Computed values

r2SCAN+rVV10 gives GeSSe in P6₃mc an E_f of -0.2 eV per atom.

DFT (LDA) gives B2 CoGa in Pm-3m (pressurized to 15 GPa) a mean atomic volume of 11 Å³ per atom. When CoGa (Pm-3m) at ambient pressure is measured, the volume is 11.92 Å³/atom (diffraction).